First-principles data

Within r²SCAN, MnGe₃O₈ (Cmmm) (temperature: 300) is found to have a share of the heat-carrying phonons' scattering that is by four-phonon collisions at 300 K by the Boltzmann equation in r2SCAN of 2.7 % and a free path beyond which half of the heat is carried at 300 K by the Boltzmann equation in r2SCAN of 73.9 nm.

Within r²SCAN, Au₉RhY₅ (Cm) is found to have a shear modulus of 37 GPa and a Young's modulus of 101 GPa.

Within MPB, on r²SCAN with the gap of HSE06, NbSrBaLi₃N₄ (Cc) is found to have a least pitch of two waveguides at 450 nm of 524 nm.

Within Meep, on r²SCAN+rVV10 with the gap of HSE06, ScGe₂SbSe₅ (P3m1) is found to have a wire-grid extinction ratio at 365 nm of 38.7 dB and a wire-grid transmittance at 365 nm of 67 %.

Bi₂Y₃Te (Immm) was studied in r²SCAN+rVV10, where its density equals 7.37 g/cm³, its energy above competing phases equals -1 meV/atom, its cohesive energy equals 4.73 eV/atom and its states at Fermi level equals 0.32 per eV per atom.

a (0001)-oriented Zn₅Pd₅Sb surface (P3m1) was studied in r²SCAN+rVV10, where its surface energy equals 0.99 J/m2.

Within r²SCAN+rVV10, HgZnTe2 (Pna21) is found to have a density of 6.94 g/cm³, an energy above competing phases of 8 meV/atom and a cohesive energy of 2.20 eV/atom.

Within r²SCAN+U, Cs₄Ni₃O₇ (C2/m) is found to have an energy of formation of -1.17 eV/atom.

Within r²SCAN, WVP₄ (Cm) is found to have a volume of 14.2 Å³/atom.

Within r²SCAN, ScLaSb₂ (R3̄m) is found to have an energy of formation of -1.30 eV/atom.

Within r²SCAN+rVV10, a (101)-oriented Cd₂Au₂Cs surface (I4/mmm) is found to have a work function of 2.33 eV.

Within HSE, AgO (P4₂/mmc) is found to have an energy of formation of 0.19 eV/atom. In experiments on Ag2O2 (P21/c), the formation enthalpy is -24.3 kJ/mol, or -0.063 eV/atom (single crystal, 298 K).

TiGe₇O₁₆ (P2) was studied in HSE, where its lattice thermal conductivity along a at 300 K by the Boltzmann equation in HSE06 equals 19.03 W/(m K), its lattice thermal conductivity along b at 300 K by the Boltzmann equation in HSE06 equals 16.25 W/(m K), its lattice thermal conductivity along c at 300 K by the Boltzmann equation in HSE06 equals 20.61 W/(m K), its free path beyond which half of the heat is carried at 300 K by the Boltzmann equation in HSE06 equals 87.2 nm, its mean lattice thermal conductivity with one isotope of each element at 300 K by the Boltzmann equation in HSE06 equals 19.09 W/(m K) and its share of the heat-carrying phonons' scattering that is by four-phonon collisions at 300 K by the Boltzmann equation in HSE06 equals 2.0 %.

SnPdMg (F4̄3m) (wavelength: 633, thickness: 10) was studied in PBEsol, for the best-conducting or the mean polarisation, where its energy of the lowest plasmon for the best-conducting or the mean polarisation equals 2.52 eV.

Within r²SCAN, AlCd₂KTe₄ (Pmn2₁) is found to have a calculated least direct gap of 1.41 eV.

Within r²SCAN+rVV10, SnTiRu₂ (I4/mmm) is found to have a bulk modulus of 230 GPa.

WO₃ (Pbcm) was studied in r²SCAN, where its lattice thermal conductivity in its best direction at 300 K by the Boltzmann equation in r2SCAN equals 9.08 W/(m K).

Within GGA-PBEsol, ordered Ge₀.₇₅Si₀.₂₅O₂ (Cmmm) is found to have a bulk modulus of 245 GPa.

Within GGA-PBEsol, a (211)-oriented WLaB₄ surface (Pbam) is found to have a surface energy of 2.42 J/m2.

Within r²SCAN, SnBa₅Br₄ (I4/m) is found to have a density of 4.79 g/cm³, an energy above competing phases of 28 meV/atom, a cohesive energy of 3.61 eV/atom and a states at Fermi level of 0.45 per eV per atom.

a (112)-oriented Al₂FeSi surface (P4₂/mnm) was studied in r²SCAN, where its surface energy equals 1.52 J/m2.

a (211)-oriented HgPdAs surface (I4/mmm) was studied in GGA-PBEsol, where its surface energy equals 0.80 J/m2.

Ti₁₂Bi₁₀O₃₉ (P3) was studied in r²SCANh, where its volume equals 13.3 Å³/atom.

Within HSE, AgIn5Te8 (P-42m) is found to have a calculated least direct gap of 1.09 eV. Experimentally, AgIn5Te8 (alloy, I-42m) has a band gap of 0.99 eV (UV-vis absorption).

TaAg₃Se₄ (P4̄3m) was studied in HSE, where its calculated least direct gap equals 2.92 eV.

Within r²SCAN, a (202̄1)-oriented BeZr₃B₅ surface (P6̄2m) is found to have a surface energy of 3.23 J/m2.

Within Boltzmann equation in r²SCAN+U, Ba4Cu2Sc2O9 (Fmmm) is found to have a share of the lattice thermal conductivity that is tunnelling between modes at 300 K by the Boltzmann equation in r2SCAN+U of 14.27 % and a mean width of the phonons, as a share of their frequency, in r2SCAN+U at 300 K of 3.8 %.

Within HSE06+D3, PbBi2Te2S2 (R-3m) is found to have a calculated band gap of 0.55 eV.

ThO₂ (Fm3̄m) was studied in r²SCAN+U, where its density equals 9.98 g/cm³. Experimentally, it has a density of 10 g/cm³ (face-centred cubic).

MnMgF₆ (R3̄) was studied in r²SCAN+U, where its volume equals 11.7 Å³/atom.

Within r²SCAN, In₂AgRbTe₄ (C2/c) is found to have an energy of formation of -0.64 eV/atom.

MgK₆Cl₈ (Fm3̄m) was studied in r²SCAN, where its energy of formation equals -2.22 eV/atom.